GGA-PBE predicts that Mn2Ba2Sb2O (P63/mmc) has an average volume per atom of 27 Å³/atom. Experiment gives it a volume of 27.50 Å³/atom (diffraction).
r²SCAN gives Nb2BaO6 (Pbam) an average volume per atom of 14 Å³/atom. As measured, Nb2BaO6 (P21/c) has a volume of 13.86 Å³/atom (diffraction).
r2SCANh predicts that Nb4Na2O11 (P1) has an average volume per atom of 12 Å³/atom. When Nb4Na2O11 (C2/c) is measured, the volume is 12.01 Å³/atom (diffraction).
r2SCAN+U predicts that Ba12Cr10O31B2 (R3) has an average volume per atom of 15 Å³/atom.
r²SCAN gives BaAgSn (P63/mmc) an average volume per atom of 33 Å³/atom.
r²SCAN gives TiNa2Cs2Te4 (P42/mcm) an average volume per atom of 43 Å³/atom.
r2SCAN+U gives FeTaCl2F6 (P4/m) an average volume per atom of 26 Å³/atom.
r²SCAN predicts that AuLaSb (P63/mmc) has an average volume per atom of 27 Å³/atom. In the lab, AuLaSb (P63/mmc) shows a volume of 26.13 Å³/atom (295 K, diffraction).
GGA-PBE predicts that hexagonal Na3P (P63/mmc) has an average volume per atom of 24 Å³/atom. When Na3P (P63/mmc) is measured, the volume is 23.32 Å³/atom (165 K, diffraction).
GGA-PBE gives YIn3Cl6 (R3) an average volume per atom of 35 Å³/atom.
HSE06+D3 predicts that NaSbTeSe (Cm) has an average volume per atom of 28 Å³/atom.
r²SCAN predicts that NbNiAl (Cmcm) has an average volume per atom of 14 Å³/atom.
r2SCAN+U predicts that Pb4Mn3AlO16B4 (P-1) has an average volume per atom of 12 Å³/atom.
LAK gives CaSr2P2 (P3m1) an average volume per atom of 31 Å³/atom.
r2SCAN+U+rVV10 predicts that TiFeCl4 (C2/m) has an average volume per atom of 22 Å³/atom.
r2SCAN+rVV10 predicts that HgKP (P63/mmc) has an average volume per atom of 27 Å³/atom.
r²SCAN gives Be4MnSc (F-43m) (no spin) an average volume per atom of 10 Å³/atom.
r²SCAN predicts that AmCaLi2H6 (Fm-3m) has an average volume per atom of 10 Å³/atom.
r2SCAN+rVV10 predicts that Al2TlSbO6 (P-3) has an average volume per atom of 14 Å³/atom.
r2SCAN+rVV10 predicts that BeCaRb2F6 (Fm-3m) has an average volume per atom of 13 Å³/atom.
r²SCAN gives Ni2CoV (I4/mmm) (no spin) an average volume per atom of 11 Å³/atom.
r2SCAN+rVV10 gives GeF2 (P3121) an average volume per atom of 15 Å³/atom. Experimentally, GeF2 (P212121) has a volume of 16.73 Å³/atom (diffraction).
r²SCAN gives ScB2CO6 (P-1) an average volume per atom of 11 Å³/atom.
r²SCAN gives Rh2O3 (Pbca) an average volume per atom of 10 Å³/atom.
r2SCAN+rVV10 predicts that YCBr (C2/m) has an average volume per atom of 21 Å³/atom.
HSEsol gives Ag3CsTe2 (P-3m1) an average volume per atom of 38 Å³/atom.
r2SCAN+rVV10 gives YLuO2I2 (Pmma) an average volume per atom of 23 Å³/atom.
r²SCAN gives Pt5Co4Nb (Pmmm) an average volume per atom of 14 Å³/atom.
r²SCAN predicts that Si2CN4 (Aea2) has an average volume per atom of 13 Å³/atom.
r2SCAN+rVV10 predicts that BeCN2 (I-4m2) has an average volume per atom of 9 Å³/atom.
r2SCAN+rVV10 predicts that Cr2OBr2 (Fddd) has an average volume per atom of 19 Å³/atom.
r2SCAN+rVV10 predicts that HfCdBr6 (P-31c) has an average volume per atom of 31 Å³/atom.